formula & symmetry & case & experiment & functional & result \\
\hline
aluminum niobate (AlNbO₄) & Cmmm, no. 65 & +1% (100) biaxial strain & - & HSE06 & a-axis length 6.344 Å; b 6.555 Å; cell parameter along the c axis 3.006 Å; mass density 4.885 g/cm3; avg. NN distance rNN 1.952 Å; minimum first-shell coordination distance d_min of Al 1.934 Å \\
Ge1 Hf2 N1 & P6₃/mmc, no. 194 & -1.2% (0001) biaxial strain & - & r2SCAN & a-axis length 3.205 Å; cell parameter along the c axis 13.49 Å; mass density 12.27 g/cm3; avg. NN distance rNN 2.383 Å; minimum first-shell coordination distance d_min of Hf 2.243 Å; longest Hf–neighbour distance in the first coordination sphere 2.243 Å \\
calcium mercury bromide CaHgBr₂ & R-3m, no. 166 & - & - & r2SCAN & a-axis length 4.209 Å; cell parameter along the c axis 28.71 Å; mass density 4.529 g/cm3; avg. NN distance rNN 3.179 Å \\
Al4 As4 In1 P1 & R3m, no. 160 & - & - & r2SCAN & a-axis length 4.042 Å; cell parameter along the c axis 49.63 Å; mass density 3.927 g/cm3; avg. NN distance rNN 2.447 Å; minimum first-shell coordination distance d_min of Al 2.375 Å; longest Al–neighbour distance in the first coordination sphere 2.470 Å \\
intermetallic V₄Ni & Fmmm, no. 69 & - & - & r2SCAN & a-axis length 4.195 Å; b 4.188 Å; cell parameter along the c axis 14.42 Å; mass density 6.881 g/cm3; avg. NN distance rNN 2.538 Å; avg. distance from Ni to its 14 NNs 2.705 Å \\
intermetallic RuRh & Pmma, no. 51 & - & - & r2SCAN & a-axis length 4.289 Å; b 2.700 Å; cell parameter along the c axis 4.695 Å; mass density 12.46 g/cm3; avg. NN distance rNN 2.637 Å \\
cyclohexaselenium (selenium) & - & - & a = 11.4 Å (rhombohedral, X-ray diffraction), density 4.71 g/cm³ (rhombohedral Se6) & HSE06+D3 & a-axis length 11.29 Å; cell parameter along the c axis 4.833 Å; mass density 4.424 g/cm3; avg. NN distance rNN 2.344 Å; minimum first-shell coordination distance d_min of Se 2.344 Å; longest Se–neighbour distance in the first coordination sphere 2.344 Å \\
MnGe & P213 & - & a = 4.797 Å (cubic B20 (FeSi type), single crystal X-ray diffraction) & r2SCAN & a-axis length 4.800 Å; mass density 7.661 g/cm3; avg. NN distance rNN 2.457 Å; minimum first-shell coordination distance d_min of Ge 2.457 Å; longest Ge–neighbour distance in the first coordination sphere 2.973 Å \\
intermetallic Cr₄Ni & Fmmm, no. 69 & - & - & PBEsol & a-axis length 2.862 Å; b 3.873 Å; cell parameter along the c axis 19.81 Å; mass density 8.068 g/cm3; avg. NN distance rNN 2.408 Å; avg. distance from Ni to its 8 NNs 2.415 Å \\
silver thallium telluride AgTlTe₂ & C2/m, no. 12 & - & - & r2SCAN & a-axis length 7.475 Å; b 4.310 Å; cell parameter along the c axis 7.477 Å; mass density 8.300 g/cm3; avg. NN distance rNN 2.989 Å; avg. distance from Te to its 6 NNs 3.056 Å \\
Mo2 Nb1 Se2 Te4 & P3m1, no. 156 & -3% (0001) biaxial strain & - & r2SCAN+rVV10 & a-axis length 3.408 Å; cell parameter along the c axis 21.48 Å; mass density 7.326 g/cm3; avg. NN distance rNN 2.662 Å; minimum first-shell coordination distance d_min of Se 2.587 Å; longest Se–neighbour distance in the first coordination sphere 2.589 Å \\
intermetallic Pd₄Au & Immm, no. 71 & +1.5% (010) biaxial strain & - & r2SCAN & a-axis length 2.849 Å; b 3.818 Å; cell parameter along the c axis 14.24 Å; mass density 13.35 g/cm3; avg. NN distance rNN 2.767 Å; minimum first-shell coordination distance d_min of Pd 2.755 Å \\
cuprous oxide (Cu₂O) & Pn-3m, no. 224 & at 2 GPa & Cu2O (cubic, Pn-3m) at ambient pressure: a = 4.27 Å (300 K), density 6 g/cm³ & r2SCAN & a-axis length 4.225 Å; mass density 6.303 g/cm3; avg. NN distance rNN 1.829 Å; minimum first-shell coordination distance d_min of Cu 1.829 Å; longest Cu–neighbour distance in the first coordination sphere 1.829 Å; ΔV/V0 -1.504 % \\
zinc blende magnesium selenide & - & -2.4% (111) biaxial strain & unstrained MgSe (rock salt, Fm-3m): density 4.21 g/cm³ & r2SCAN & a-axis length 5.881 Å; mass density 3.376 g/cm3; avg. NN distance rNN 2.542 Å; minimum first-shell coordination distance d_min of Mg 2.542 Å; longest Mg–neighbour distance in the first coordination sphere 2.563 Å; out-of-plane strain normal to (111) 1.845 % \\
zirconium trialuminide (ZrAl₃) & R-3m, no. 166 & - & ZrAl3 (tetragonal, I4/mmm): density 4.1 g/cm³ & r2SCAN & a-axis length 5.785 Å; cell parameter along the c axis 7.046 Å; mass density 4.200 g/cm3; avg. NN distance rNN 2.882 Å; avg. distance from Zr to its 12 NNs 2.887 Å \\
calcium scandium boride CaScB₄ & P6/mmm, no. 191 & - & - & r2SCAN & a-axis length 3.189 Å; cell parameter along the c axis 7.549 Å; mass density 3.204 g/cm3; avg. NN distance rNN 2.107 Å \\
In4TeSe2S & Cm & -1.5% biaxial strain in the (100) plane & - & r2SCAN+D3(BJ) & a-axis length 17.47 Å; b 4.002 Å; cell parameter along the c axis 6.915 Å; mass density 5.394 g/cm3; avg. NN distance rNN 2.615 Å; minimum first-shell coordination distance d_min of Se 2.616 Å \\
beryllium copper gallium telluride Be₂CuGaTe₄ & I-42m, no. 121 & - & - & r2SCAN & a-axis length 5.841 Å; cell parameter along the c axis 11.69 Å; mass density 5.511 g/cm3; avg. NN distance rNN 2.504 Å \\
intermetallic Ta₅Ru₃ & Cmmm, no. 65 & - & - & r2SCAN & a-axis length 6.383 Å; b 8.992 Å; cell parameter along the c axis 4.501 Å; mass density 15.53 g/cm3; avg. NN distance rNN 2.737 Å \\
SnHgS2 & P3m1 & +1% uniaxial strain along [11-20] & - & HSE06 & a-axis length 3.658 Å; mass density 5.191 g/cm3; avg. NN distance rNN 2.831 Å; minimum first-shell coordination distance d_min of Sn 2.556 Å; longest Sn–neighbour distance in the first coordination sphere 2.572 Å; average Poisson strain -0.236 % \\
C16 Zr2Ni & I4/mcm & +0.75% uniaxial strain along [110] & unstrained Zr2Ni (I4/mcm): density 7.234 g/cm³ (single crystal, 293 K); unstrained Zr2Ni (CuAl2 type, I4/mcm): a = 6.49, c = 5.27 Å & r2SCAN & a-axis length 6.476 Å; cell parameter along the c axis 5.237 Å; mass density 7.293 g/cm3; avg. NN distance rNN 2.708 Å; minimum first-shell coordination distance d_min of Zr 2.742 Å; longest Zr–neighbour distance in the first coordination sphere 3.445 Å \\
intermetallic IrPt₄ & I4/m, no. 87 & - & - & r2SCAN & a-axis length 6.199 Å; cell parameter along the c axis 3.919 Å; mass density 21.45 g/cm3; avg. NN distance rNN 2.755 Å; minimum first-shell coordination distance d_min of Pt 2.753 Å; longest Pt–neighbour distance in the first coordination sphere 2.804 Å \\
hexagonal close-packed aluminum & - & uniaxially strained by +1.6% along [0001] & unstrained Al (Fm-3m): density 2.7 g/cm³ (cast) & r2SCAN & a-axis length 2.810 Å; cell parameter along the c axis 4.714 Å; mass density 2.779 g/cm3; avg. NN distance rNN 2.810 Å; minimum first-shell coordination distance d_min of Al 2.810 Å; longest Al–neighbour distance in the first coordination sphere 2.861 Å \\
FeSi-type PtAl & - & +0.8% (111) biaxial strain & unstrained PtAl (FeSi type (B20), P213): a = 4.864 Å; unstrained PtAl (P213): density 12.8 g/cm³ (X-ray) & r2SCAN & a-axis length 4.892 Å; mass density 12.60 g/cm3; avg. NN distance rNN 2.604 Å; minimum first-shell coordination distance d_min of Al 2.600 Å; longest Al–neighbour distance in the first coordination sphere 2.642 Å; out-of-plane strain normal to (111) -0.748 % \\
intermetallic PdNiAuIn & Pmmm, no. 47 & - & - & r2SCAN & a-axis length 3.785 Å; b 4.009 Å; cell parameter along the c axis 4.099 Å; mass density 12.73 g/cm3; avg. NN distance rNN 2.757 Å; minimum first-shell coordination distance d_min of Au 2.757 Å \\
Au2 Ba1 Se1 Si1 Te3 & P1, no. 1 & uniaxially strained by +1.6% along [100] & - & HSE06 & a-axis length 7.141 Å; b 7.092 Å; cell parameter along the c axis 6.994 Å; mass density 6.422 g/cm3; avg. NN distance rNN 2.576 Å; minimum first-shell coordination distance d_min of Te 2.527 Å \\
ScInS2 & R-3m & - & - & r2SCAN & a-axis length 3.758 Å; cell parameter along the c axis 22.30 Å; mass density 4.091 g/cm3; avg. NN distance rNN 2.738 Å \\
MgHg2Zn2S5 & Imm2 & - & - & HSE06 & a-axis length 3.993 Å; b 3.997 Å; cell parameter along the c axis 28.55 Å; mass density 5.223 g/cm3; avg. NN distance rNN 2.439 Å \\
SrCu2O2 & I41/amd & +0.5% biaxial strain in the (001) plane & unstrained SrCu2O2 (I41/amd): a = 5.469, c = 9.826 Å (powder), density 5.51 g/cm³ (single crystal, direct density measurement) & r2SCAN & a-axis length 5.484 Å; cell parameter along the c axis 9.810 Å; mass density 5.555 g/cm3; avg. NN distance rNN 1.962 Å; minimum first-shell coordination distance d_min of Cu 1.840 Å; longest Cu–neighbour distance in the first coordination sphere 1.840 Å \\
B1 indium nitride & - & - & InN (wurtzite, P63mc): density 6810 kg/m³ (300 K) & HSE06 & a-axis length 4.639 Å; mass density 8.574 g/cm3; avg. NN distance rNN 2.319 Å; minimum first-shell coordination distance d_min of N 2.319 Å; longest N–neighbour distance in the first coordination sphere 2.319 Å \\
intermetallic V₆Mo & R-3, no. 148 & -1.5% (0001) biaxial strain & - & r2SCAN & a-axis length 11.02 Å; cell parameter along the c axis 2.690 Å; mass density 7.066 g/cm3; avg. NN distance rNN 2.515 Å; minimum first-shell coordination distance d_min of V 2.504 Å; longest V–neighbour distance in the first coordination sphere 3.035 Å \\
intermetallic MnFe₂Ni & P4/mmm, no. 123 & at 2.5 GPa & - & r2SCAN & a-axis length 3.527 Å; cell parameter along the c axis 3.886 Å; mass density 7.740 g/cm3; avg. NN distance rNN 2.494 Å; mean Mn-site bond distance (CN = 12) 2.581 Å \\